Computed values

RuCoAl2 in P4/mmm; DFT (LDA); mean density of states in a window of roughly ±0.2 eV centred on E<sub>F</sub> 0.579 states/eV per atom; average electron speed at the Fermi level 3.845 10⁵ m/s
Ga<sub>2</sub>AlN<sub>3</sub> in I-4m2, No. 119; DFT-PBE; stiffness matrix element C33 258.5 GPa; stiffness matrix element C44 153.8 GPa; Hill-averaged Poisson ratio 0.248; Vickers hardness (empirical model) 16.29 GPa; longitudinal wave speed c<sub>L</sub> in a polycrystal 7.973 km s⁻¹; v<sub>t</sub> (polycrystal) 4.614 km s⁻¹
NaKNb<sub>2</sub>O<sub>6</sub> in R3, No. 146; DFT-PBEsol; m<sub>e</sub>* 0.66 m_0
SnGeO<sub>4</sub>, 2D slab, -1.6% uniaxial strain along a shortest lattice vector; hybrid DFT (HSE06); calculated band gap 4.84 eV
Ag<sub>2</sub>Cr<sub>3</sub>NbO<sub>8</sub> in R-3m, No. 166; PBE+U; largest local magnetic moment (spin contribution) 3.000 μ_B
InAuPdBi in F-43m, on the lattice of InAuPdSn; DFT-PBE; mean density of states in a window of roughly ±0.2 eV centred on E<sub>F</sub> 0.778 states/eV per atom; average electron speed at the Fermi level 5.345 10⁵ m/s
Sc4InAlN6 in Cm; DFT-PBEsol (remark: doubtful); m<sub>e</sub>* 0.49 m_0
CdZnS2 in P3m1, -1% uniaxial strain along [0001]; DFT-PBEsol; cell parameter a 3.945 angstrom; c-axis length 19.36 angstrom; mass per unit volume 4.619 g/cm^3; mean nearest-neighbor separation 2.376 angstrom; shortest Zn–X distance (X in the first shell) 2.308 angstrom; maximum distance from Zn to its first-shell neighbors 2.377 angstrom
CaIn<sub>2</sub>Si<sub>2</sub> in P4mm, No. 99, +1.5% uniaxial strain along [001], other dimensions held; PBE+D3(BJ); calculated band gap 0.00 eV
In<sub>2</sub>Ga<sub>2</sub>N<sub>3</sub>Sb in P3m1, No. 156; GFN1-xTB (tight binding) (remark: without LO-TO splitting); top zone-centre optical mode 464 1/cm
InGaSe<sub>2</sub> in P6<sub>3</sub>mc, No. 186; PBE+D3; mean atomic volume 27.5 Å³/atom
Tl<sub>2</sub>LiInCl<sub>6</sub> in P-3m1, No. 164; DFT-PBE; cell parameter a 7.227 angstrom; c-axis length 6.372 angstrom; mass per unit volume 4.282 g/cm^3; mean nearest-neighbor separation 2.707 angstrom; shortest In–X distance (X in the first shell) 2.540 angstrom; maximum distance from In to its first-shell neighbors 2.540 angstrom
IrSe<sub>2</sub> in P-3m1, No. 164; rev-vdW-DF2; DOS at the Fermi level 0.659 states/eV per atom; average electron speed at the Fermi level 4.094 10⁵ m/s
ZrTiO4 in I-4m2, +4.5% biaxial strain in the (001) plane; DFT-PBE (remark: without LO-TO splitting); top zone-centre optical mode 562 1/cm; vs expt.: unstrained ZrTiO4 (zirconium titanate, Zr/Ti disordered, Pbcn): highest zone-centre phonon = 790 cm⁻¹ (powder, Raman spectroscopy)
NbMo<sub>2</sub>N<sub>3</sub> in P6<sub>3</sub>/mmc, No. 194; DFT (LDA) (remark: doubtful: it includes the strain energy of another functional's geometry); energy relative to the P-3m1 ordering 2.334 meV per atom
CrB in Cmcm, No. 63, +1% uniaxial strain along [010]; DFT (r2SCAN); cell parameter a 2.896 angstrom; b 7.872 angstrom; c-axis length 2.896 angstrom; mass per unit volume 6.317 g/cm^3; mean nearest-neighbor separation 1.958 angstrom; shortest B–X distance (X in the first shell) 1.771 angstrom; vs expt.: CrB (Cmcm): a = 2.972, b = 7.865, c = 2.93 Å (powder, X-ray diffraction, on the paper's own axes); unstrained CrB (Cmcm): density = 6.2 g/cm³ (single crystal)
Hg<sub>4</sub>TeSe<sub>3</sub> in P-43m, No. 215, +2% biaxial strain in the (001) plane; DFT-PBE; energy relative to the unstrained structure 2.510 meV per atom; average in-plane stress (σ<sub>xx</sub> + σ<sub>yy</sub>)/2 (tensile > 0) 0.642 GPa
Zn<sub>6</sub>S<sub>3</sub>SeTe<sub>2</sub> in P3m1, No. 156; Stillinger-Weber (force field) (remark: without LO-TO splitting); top zone-centre optical mode 442 1/cm
wurtzite CuCl in P63mc, -2% uniaxial strain along [11-20]; PBE+D4; calculated band gap 0.40 eV; vs expt.: unstrained CuCl (F-43m): band gap = 3.4 eV (direct)
ScIn<sub>2</sub>GaO<sub>6</sub> in R3, No. 146; DFT-PBEsol; cell parameter a 5.341 angstrom; c-axis length 14.15 angstrom; mass per unit volume 6.274 g/cm^3; mean nearest-neighbor separation 2.041 angstrom
Cd<sub>2</sub>SnSe<sub>2</sub>Te in P3m1, No. 156, at 6 GPa; DFT-PBE; dilatation ΔV/V -8.898 %
Sn<sub>4</sub>Ge<sub>3</sub>C in P-43m, No. 215; DFT-PBEsol; mean atomic volume 24.9 Å³/atom
ZnHgSeTe in Pmm2, No. 25, on the lattice of CdHgSeTe; PET-OMat-S (machine-learned potential); G<sub>VRH</sub> 16.31 GPa; Young's modulus (Voigt–Reuss–Hill average) 39.78 GPa; Hill-averaged Poisson ratio 0.220; longitudinal wave speed c<sub>L</sub> in a polycrystal 2.782 km s⁻¹; v<sub>t</sub> (polycrystal) 1.668 km s⁻¹; Debye temperature from elastic wave velocities 170.5 K
AlNb<sub>2</sub>Mo<sub>3</sub>Co<sub>7</sub> in R3m, No. 160; DFT-PBEsol; net magnetic moment μ 0.07 μB/atom